{"compound": "orthorhombic Ga3AlN2As2", "space_group": "Cmm2, No. 35", "method": "PBEsol", "calculated band gap [eV]": 0.00}
{"compound": "monoclinic HfSn2S5Se", "space_group": "Cm, No. 8", "system": "-3% uniaxial strain along [001]", "method": "rVV10", "energy relative to the unstrained cell [meV/atom]": 2.499, "uniaxial stress, positive in tension [GPa]": -1.198}
{"compound": "orthorhombic InGa3PSb3", "space_group": "Amm2, No. 38", "method": "PBEsol", "remark": "without LO-TO splitting", "highest zone-center phonon [cm-1]": 286}
{"compound": "Al4GaP3Se3", "space_group": "Pmm2", "method": "HSEsol", "longitudinal speed of sound in a polycrystal [km/s]": 5.552, "transverse speed of sound in a polycrystal [km/s]": 3.150, "elastic Debye temperature [K]": 372.2}
{"compound": "orthorhombic Ba2MgO3", "space_group": "Immm, No. 71", "method": "r2SCAN", "electron effective mass [m_e]": 0.52}
{"compound": "rhombohedral CdHg3Te4", "space_group": "R3m, No. 160", "system": "at 1.5 GPa", "method": "r²SCAN+D3(BJ)-ATM", "volume [Å³/atom]": 33.8}
{"compound": "K2BaSnI6", "space_group": "R3", "system": "+1.6% uniaxial strain along [11-20]", "method": "PBEsol", "energy relative to the unstrained cell [meV/atom]": 0.344, "uniaxial stress, positive in tension [GPa]": 0.150}
{"compound": "tetragonal K2RuO2Cl4", "space_group": "I4/mmm, No. 139", "method": "PBEsol+DMFT", "largest lasting moment of a d shell in the paramagnet [μB]": 0.115, "largest instantaneous moment of a d shell [μB]": 1.534}
{"compound": "monoclinic AlGa2PO7", "space_group": "Cm, No. 8", "method": "PBEsol", "volume [Å³/atom]": 10.8}
{"compound": "monoclinic CsLiSnBr4Cl2", "space_group": "C2, No. 5", "system": "-3% biaxial strain in the (001) plane, other dimensions held", "method": "DD-RSH-CAM", "calculated band gap [eV]": 5.29}
{"compound": "Ca2HgZnSe4", "space_group": "R3m", "method": "HSE06", "calculated band gap [eV]": 1.41}
{"compound": "rhombohedral Cd6MgSe3Te4", "space_group": "R3m, No. 160", "method": "PBEsol", "bulk modulus [GPa]": 44}
{"compound": "Hf5BN4", "space_group": "I4/m", "system": "at 6 GPa", "method": "r2SCAN", "remark": "without LO-TO splitting", "highest zone-center phonon [cm-1]": 698}
{"compound": "scheelite-type HfGeO4", "system": "+2.4% uniaxial strain along [100], other dimensions held", "method": "r2SCAN", "mean distance to the nearest neighbour [Å]": 1.843, "shortest distance from Ge to its first shell of neighbours [Å]": 1.781, "longest distance from Ge to its first shell of neighbours [Å]": 1.785}
{"compound": "orthorhombic Mg6GaAl", "space_group": "Amm2, No. 38", "method": "LDA", "volume [Å³/atom]": 19.8}
{"compound": "monoclinic NaLiH4O2BrI", "space_group": "Pm, No. 6", "method": "PBEsol", "volume [Å³/atom]": 15.4}
{"compound": "tetragonal SrMgPt2Al", "space_group": "I-4m2, No. 119", "system": "on the lattice of CaMgPt2Al", "method": "r2SCAN", "lowest optical phonon at the zone centre (negative if imaginary) [cm⁻¹]": 100.9}
{"compound": "orthorhombic Ga2Al4N3As3", "space_group": "Pmm2, No. 25", "method": "r2SCAN", "density [g/cm³]": 4.537, "mean distance to the nearest neighbour [Å]": 2.119, "lattice constant a [Å]": 3.590, "lattice constant b [Å]": 3.614, "lattice constant c [Å]": 14.50, "mean distance from the N site to its 4 nearest neighbours [Å]": 2.007}
{"compound": "monoclinic As2Te3", "method": "LDA", "lowest optical phonon at the zone centre (negative if imaginary) [cm⁻¹]": 47.05}
{"compound": "monoclinic TaB2F8", "space_group": "C2/m, No. 12", "method": "mBEEF", "remark": "doubtful: a missing or small moment may come from starting with too little spin, or none", "density of states within about 0.4 eV of the Fermi level [states/eV per atom]": 0.397}
{"compound": "Ni6Cu2C", "space_group": "Fm-3m", "method": "HSE06", "density of states within about 0.2 eV of the Fermi level [states/eV per atom]": 0.321}
{"compound": "rhombohedral Sn2Si3Ge5", "space_group": "R3m, No. 160", "method": "MS2", "remark": "doubtful: it includes the strain energy of another functional's geometry", "formation energy [eV/atom]": 0.10}
{"compound": "Sc4AsSb2Bi", "space_group": "P2/m", "method": "OFR2", "density of states within about 0.2 eV of the Fermi level [states/eV per atom]": 0.159}
{"compound": "tetragonal GdTi2Mn3", "space_group": "P4/mmm, No. 123", "method": "r2SCAN", "remark": "not the ground state; doubtful", "lowest optical phonon at the zone centre (negative if imaginary) [cm⁻¹]": 55.35}
{"compound": "tetragonal ZnScZr2", "space_group": "P4mm, No. 99", "method": "r2SCAN", "density of states within about 0.2 eV of the Fermi level [states/eV per atom]": 1.110, "mean Fermi velocity [10⁵ m/s]": 1.971, "Drude plasma energy (mean over directions) [eV]": 2.447, "Drude plasma energy (in the basal plane) [eV]": 2.740, "Drude plasma energy (along c) [eV]": 1.719, "resistivity times mean free path, ρλ (mean over directions) [10⁻¹⁶ Ω m²]": 20.69}
{"compound": "tetragonal ZnLaSn", "space_group": "I4/mmm, No. 139", "method": "HSE06", "calculated band gap [eV]": 0.00}
{"compound": "Sr3AlPO3", "space_group": "P63/mmc", "method": "SevenNet-0 (machine-learned potential)", "lowest optical phonon at the zone centre (negative if imaginary) [cm⁻¹]": -135.1}
{"compound": "orthorhombic Ca3MgO4", "space_group": "Cmmm, No. 65", "system": "-0.8% uniaxial strain along [001]", "method": "MACE-MPA-0+D3(BJ) (machine-learned potential)", "energy relative to the unstrained cell [meV/atom]": 0.492, "uniaxial stress, positive in tension [GPa]": -1.572}
{"compound": "wurtzite AlSb", "system": "-0.75% biaxial strain in the (0001) plane", "observed": "unstrained AlSb (F-43m): volume = 28.86 Å³/atom (diffraction)", "method": "PBEsol", "volume [Å³/atom]": 28.8}
{"compound": "trigonal MgSnTeO6", "space_group": "P312, No. 149", "method": "HSE06+BSE", "binding energy of the lowest direct exciton [eV]": 0.470, "energy of the lowest bright exciton [eV]": 3.700, "refractive index at 589 nm with excitons": 1.925}
{"compound": "Cd3HgS2Te2", "space_group": "P3m1", "method": "HSE06", "calculated band gap [eV]": 0.23}
{"compound": "monoclinic Br2ICl", "space_group": "C2/m, No. 12", "method": "TASK", "remark": "doubtful", "electron effective mass [m_e]": 2.55}